[HSE] orthorhombic PtGe: formation energy from the elements = -0.57 eV per atom; vs lab value: formation enthalpy = -90.79 kJ/mol (direct synthesis calorimetry)
[r2SCAN+U] orthorhombic GdFeO3: formation energy from the elements = -2.81 eV per atom; vs lab value: formation enthalpy = -1370 kJ/mol (compiled experimental thermochemistry)
[GGA-PBE] CuMnO2 in C2/m: formation energy from the elements = -1.21 eV per atom
[r2SCAN+rVV10] zinc-blende InSb in F-43m: formation energy from the elements = -0.20 eV per atom; vs lab value: formation enthalpy = -30.5 kJ/mol, or -0.158 eV/atom (cubic, 298 K)